Formula, Symmetry, Case, Functional, Remark, Result, measured
hexagonal BaAgBi, "P6_3/mmc, #194", -, r2SCAN, -, cell length a 4.983 Å; unit-cell edge length c 9.347 Å; density ρ 7.503 g/cm³; avg. NN distance rNN 3.154 Å; shortest interatomic contact 2.877 Å, "a = 4.953, c = 9.146 Å (diffraction)"
In3NPAs, P3m1, "(11-20) surface, 6.0 Å film", PBE, -, VBM depth below vacuum 5.02 eV, -
2H-CdI2, P-3m1, "sheet, 4 layers", HSEsol, -, VBM depth below vacuum 6.97 eV, -
rhombohedral W3Mn (0001), "R-3m, #166", film thickness 5.3 Å, LDA, -, work function 4.41 eV, -
trigonal In2NP (11-20), "P3m1, #156", film thickness 7.6 Å, PET-OMAD-S (machine-learned potential), -, surface formation energy 0.49 J/m^2, -
orthorhombic TiAlAs (010), "Fdd2, #43", film thickness 8.9 Å, PET-OMat-S (machine-learned potential), -, surface formation energy 1.35 J/m^2, -
trigonal TaGeSi (0001), "P3_212, #153", film thickness 11.1 Å, r2SCAN, -, calculated E_gap 0.00 eV, "bulk TaGeSi (phase not stated): band gap 0 eV (metallic, no gap)"
rhombohedral AuCu3 (11-20), "R-3m, #166", film thickness 6.7 Å, PBEsol, -, surface formation energy 1.42 J/m^2, -
orthorhombic MnWSi2 (010), "Amm2, #38", film thickness 9.0 Å, PBEsol, doubtful, work function 4.70 eV, -
Li2AgP, P63/mmc, "(0001) surface, 11.5 Å film", PW91, -, calculated E_gap 0.00 eV, -
Li4Sn3GeN4O4, P1, -, MACE-MPA-0 (machine-learned potential), -, K0 66 GPa, -
tetragonal Ti2PdZn (110), "P4mm, #99", film thickness 6.8 Å, PBE, -, surface formation energy 1.67 J/m^2, -
monoclinic ordered Si0.5Ge0.5, "Cm, #8", "V_Si^× center (next to 2 Ge and 2 Si), Ge-rich environment, 30 atoms per supercell", optB86b-vdW, doubtful: it includes the strain energy of another functional's geometry, formation energy E_f 2.69 eV, -
rhombohedral InBP2 (11-20), "R3m, #160", film thickness 7.3 Å, r²SCAN+SOC, -, electron affinity χ 4.42 eV, -
monoclinic ordered Ge0.5Si0.5O2, "C2, #5", "F_i^× center, periodic cell with 36 atoms", PBE, -, total magnetic moment per cell 1 μB; largest on-site spin moment 0.525 μB, -
monoclinic BiSbSeTe2, "Pm, #6", -, SevenNet-l3i5+D3(BJ) (machine-learned potential), -, formation energy per atom -0.25 eV per atom, -
hexagonal NbWS4, "P-6m2, #187", "W_Nb^× center, periodic cell with 24 atoms", PBE, doubtful, density of electronic states g(E) within roughly 0.4 eV on either side of the Fermi level 0.287 states/eV per atom, -
trigonal ordered Mg0.5Cd0.5Te (11-20), "P3m1, #156", film thickness 9.1 Å, LDA, -, VBM depth below vacuum 5.87 eV, -
orthorhombic ordered Mg0.5Cd0.5Se (110), "Pmn2_1, #31", film thickness 7.6 Å, PBEsol+D3(BJ), -, electron affinity χ 4.49 eV, -
monoclinic ordered Sb2S1.5Te1.5, "C2/m, #12", "ultrathin sheet, 1 monolayer", PET-MAD-S 1.6+D3(BJ) (machine-learned potential), -, cleaving energy 0.32 J/m^2, -
tetragonal Pb4SnSe5, "I4/mmm, #139", -, PBE, doubtful: the gap is so narrow that the bands may be crossed or inverted, calculated smallest valence-to-conduction band gap at the same k-point 0.133 eV, -
monoclinic ordered Ga0.25Al0.75As, "C2/m, #12", "Se_As center (next to 3 Al and 3 Ga), 25% Se-doped, under -1.2% (11-20) epitaxial strain", PBEsol, -, cell length a 6.411 Å; lattice parameter b 3.797 Å; unit-cell edge length c 11.95 Å; average distance from the impurity site to the 6 nearest atoms 2.736 Å; lattice volume change on a per-atom basis 0.441 %, -
cubic CeLaRu4, "F-43m, #216", -, LAK, -, density of electronic states g(E) within roughly 0.4 eV on either side of the Fermi level 1.207 states/eV per atom, -
trigonal Cu3Co3S4Se2, "P3m1, #156", -, rVV10, -, formation energy per atom -0.20 eV per atom, -